First-principles data

MgLaIrGe₂ [I-4m2, tetragonal], +2.4% uniaxial strain parallel to [001] / r²SCAN / volume 19.9 Å³ per atom
Pb₄SnSTe₄ [R-3m, rhombohedral] / HSE06 / calculated smallest direct gap 0.813 eV
C₅₀H₆₀N₄S₂ [P-1, triclinic], under 4 GPa pressure / HSE06+D3(BJ) (remark: doubtful: the cell isn't fully relaxed) / volume 7.5 Å³ per atom [expt.: C50H60N4S2 (P-1) at ambient pressure: volume = 9.71 Å³/atom (293 K, diffraction)]
Li₂UF₈ [I4/mmm, tetragonal] / r²SCAN / formation energy -3.31 eV per atom